Compound	Symmetry	System	Method	Average volume per atom [Å³/atom]	experiment
AuLi<sub>2</sub>Zr	Pmm2, No. 25	-	DFT (r2SCAN)	18.3	-
ZnGa3Si4	Imm2	-	DFT (PBEsol)	16.4	-
AgAuIn<sub>2</sub>Pd	P3m1, No. 156	-	DFT (PBEsol)	19.7	-
HgMgS<sub>2</sub>	R-3m, No. 166	-	DFT (PBEsol)	23.9	-
Mg2BrI3	Pm	-	SCAN+rVV10	32.6	-
Pb<sub>4</sub>SSe<sub>2</sub>Te	Pmm2, No. 25	-	DFT (r2SCAN)	30.5	-
Fe<sub>2</sub>La	Fd-3m, No. 227	-	DFT (r2SCAN)	18.0	-
Sr2AsCl	R-3m	-	r²SCAN+SOC	31.3	-
Ag<sub>4</sub>PdSr	P-6m2, No. 187	(10-10) biaxial strain, ε = -3%	DFT (r2SCAN)	20.3	-
GaInLi<sub>2</sub>O<sub>4</sub>	I-4, No. 82	-	hybrid DFT (HSE06)	11.8	-
In2SbAlP3As	Pm	-	hybrid DFT (HSE06)	25.2	-
VMo	Cmmm	-	mBEEF	14.2	-
Ge<sub>2</sub>HgMgTe<sub>4</sub>	P2/m, No. 10	-	DFT (PBEsol)	26.2	-
HfO<sub>3</sub>Zn	R-3, No. 148	-	r²SCAN+D3(BJ)	11.4	-
Pb<sub>4</sub>S<sub>2</sub>SeTe	I-4m2, No. 119	-	MS-B86bl	29.7	-
theta-Al<sub>2</sub>Cu	I4/mcm, No. 140	-	EAM (force field)	15.8	volume = 14.96 Å³/atom (diffraction)